DFT results

At the DFT-LDA level, Ge₃C [C2/m, #12] shows a ΔEf of 0.43 eV/atom.
At the r²SCAN+D3(BJ) level, ordered Ga₀.₅Al₀.₅Te₀.₁₂₅Se₀.₈₇₅ [P3m1, #156] (+2% uniaxial strain parallel to [112̄0]) (remark: without LO-TO splitting) shows a top zone-centre optical mode of 456 cm^-1.
According to rev-vdW-DF2, GaPSiSe [P3m1] has an average electron effective mass of 0.28 m_0.
According to PET-OMAD-S (machine-learned potential), W₃P₂N [R32, #155] has a compression modulus of 273 GPa.
According to HSE06 hybrid DFT, CuPt-ordered GaP₀.₅As₀.₅ has a theoretical band-gap energy of 1.89 eV. In the lab, GaP0.5As0.5 (alloy, F-43m) shows a band gap of 2.0 eV (300 K).
At the r2SCAN meta-GGA level, Ca₂AgIn [P4/mmm, #123] shows a density of states within about 0.2 eV of the Fermi energy of 0.612 states/eV per atom, a Drude ħω_p (rms average over x, y and z) of 5.762 eV, a Drude ħω_p (ab-plane component) of 5.835 eV, a c-axis Drude plasma frequency of 5.613 eV, a product of resistivity and electron mean free path, averaged over directions of 11.67 10⁻¹⁶ Ω m² and an ab-plane ρ × λ of 11.32 10⁻¹⁶ Ω m².
According to PET-OMat-S (machine-learned potential), SrAg₂GeS₂Se₂ [C2, #5] has a ΔEf of -0.71 eV/atom.
According to DFT (PBEsol), Zr₂PdSb₃ [P4̄m2, #115] has an atomic volume of 21.8 Å3/atom.
According to DFT (PBEsol), TiTaGaC [P3̄m1, #164] (+3% biaxial (0001) strain at constant perpendicular cell length) (remark: without LO-TO splitting) has a top zone-centre optical mode of 658 cm^-1.
At the PET-MAD-S 1.6 (machine-learned potential) level, Zn₃Cu [P6₃/mmc, #194] shows an atomic volume of 13.0 Å3/atom.
At the optB88-vdW level, ordered SnGe₁.₅Si₀.₅N₄ [R3m, #160] (-0.75% uniaxial strain parallel to [0001]) shows a theoretical smallest valence-to-conduction band gap at the same k-point of 1.621 eV.
According to r2SCAN meta-GGA, Mg2YZn3 [P4/mmm] has a density of 4.885 g cm⁻³, an average nearest-neighbor distance of 2.864 Å, a lattice parameter a of 3.331 Å, a unit cell dimension c of 10.22 Å and an average of the 14 shortest interatomic distances from the Zn site of 3.102 Å.
At the DFT (PBEsol) level, Sc₃In₃SnGe₂Al₃ [P1̄, #2] shows a polycrystalline longitudinal elastic wave velocity vl of 4.683 km/s, a S-wave velocity of the polycrystalline material of 2.524 km/s and a Debye characteristic temperature from elastic data of 311.5 K.
At the vdW-DF2 level, WZn2Ga [P4/mmm] shows a lowest zone-center optical phonon frequency (negative if imaginary) of 90.76 cm^-1.
According to AM05, Sr2Ag2NiO2Se2 [I4/mmm] has a theoretical band-gap energy of 0.00 eV.
At the DFT (PBEsol) level, orthorhombic LaInO₃ [Pnma, #62] shows a static k value of 26.3. When it is measured, the static permittivity is 23.7 (orthorhombic perovskite, single crystal).
At the DD-RSH-CAM level, ScAl₂N₃ [I4̄m2, #119] (+1% uniaxial strain parallel to [001]) shows a theoretical band-gap energy of 4.28 eV.
At the r2SCAN meta-GGA level, ordered Sc₀.₅In₀.₂₅Al₀.₂₅N [P2/m, #10] (+3.6% uniaxial strain parallel to [100]) shows a lattice parameter a of 5.577 Å, a b lattice parameter of 3.135 Å, a unit cell dimension c of 5.524 Å, a density of 5.313 g cm⁻³, an average nearest-neighbor distance of 2.192 Å and a shortest In nearest-neighbour distance of 2.244 Å.
According to HISS, Sc₂TiGaC [P4/mmm, #123] (remark: without LO-TO splitting) has a top zone-centre optical mode of 648 cm^-1.
According to HSE06 hybrid DFT, CaZrH₆ [Fm3̄m, #225] has an atomic volume of 18.0 Å3/atom.
At the HSE06+D3(BJ) level, GeBiTe3 [R-3] (+3% uniaxial strain along [1-100]) shows a theoretical smallest valence-to-conduction band gap at the same k-point of 0.535 eV, an elastic strain energy of 4.027 meV/atom and a σ (uniaxial, tension positive) of 1.367 GPa.
At the rigid-ion Morse (force field) level, MgZnSnO4 [Imma] (remark: without LO-TO splitting) shows a top zone-centre optical mode of 775 cm^-1.
According to mBJ, LuGaB₂O₆ [R3̄, #148] has a hole effective mass mh* harmonically averaged over directions of 2.148 m_0.
According to optB88-vdW, ilmenite-type LiNbO₃ (-1% equibiaxial strain in (112̄0)) has an atomic volume of 11.2 Å3/atom. In experiments on unstrained LiNbO3 (R-3), the volume is 11.26 Å³/atom (diffraction).
At the DFT (PBEsol) level, ordered In₀.₂Al₀.₈P₀.₂As₀.₈ [R3m, #160] (-0.75% uniaxial strain parallel to [0001]) shows an atomic volume of 23.2 Å3/atom.
At the MS2 level, AlB2-type NbB₂ [P6/mmm, #191] shows a density of states within about 0.4 eV of the Fermi energy of 0.346 states/eV per atom.
According to DFT (PBEsol), Ti₄ZrV₃Ge₄ [I4̄2m, #121] has a theoretical band-gap energy of 0.00 eV.
At the HSE06 hybrid DFT level, NbV₃C₄ [Pm3̄m, #221] shows an atomic volume of 9.4 Å3/atom.
At the LAK level, ZrTiNbN₃ [I4mm, #107] shows a density of states within about 0.4 eV of the Fermi energy of 0.421 states/eV per atom.
At the DFT (PBEsol) level, CaLa₂TiO₆ [R3, #146] (remark: doubtful; without LO-TO splitting) shows a top zone-centre optical mode of 675 cm^-1.
According to MACE-MPA-0 (machine-learned potential), RbAgH₂Br₄ [I222, #23] has a ΔEf of -0.81 eV/atom.
At the r2SCAN meta-GGA level, MgCuZnCdSe₄ [I4̄, #82] (under 4 GPa) shows a volume strain εV of -5.880 %.